DFT results

Crystal & Symmetry & Case & Functional & Result & measured \\
\hline
La2TiFeO6 & R-3 & - & SevenNet-l3i5 (machine-learned potential) & volume 12.7 Å³ per atom & - \\
rhombohedral BiCuSe$_2$ & R3m & - & SCAN & density of states within about 0.2 eV of the Fermi level 0.299 states/eV per atom; mean Fermi velocity 3.128 10⁵ m/s & - \\
orthorhombic VTaSe$_5$ & Cmcm & under 6 GPa & GGA-PBEsol & density of states within about 0.4 eV of the Fermi level 0.671 states/eV per atom & - \\
monoclinic NbMn$_3$Li$_2$O$_8$ & C2/m & - & GGA-PBE & volume 11.1 Å³ per atom & - \\
monoclinic Zn$_4$CdMgO$_6$ & P2/m & -1.6% (001) biaxial strain & HSE06@PBE & calculated smallest direct gap 2.791 eV & - \\
tetradymite-type Sb$_2$SeTe$_2$ & - & +2.25% [11$\bar{2}$0] uniaxial strain & rev-vdW-DF2 & volume 31.0 Å³ per atom & unstrained Sb2SeTe2 (R-3m): volume = 30.32 Å³/atom (302 K, diffraction) \\
Sr2CdFeO4 & I4/mmm & -0.8% biaxial strain in the (100) plane & GGA-PBEsol & lattice constant c 6.643 Å; density 6.066 g/cm³; mean distance to the nearest neighbour 2.106 Å; shortest distance from Cd to its first shell of neighbours 2.228 Å; longest distance from Cd to its first shell of neighbours 2.228 Å; strain normal to the (100) plane 0.386 % & - \\
Ni4AuCuSn2 & R-3m & - & PET-OMat-S (machine-learned potential) & lowest optical phonon at the zone centre (negative if imaginary) 67.11 cm⁻¹ & - \\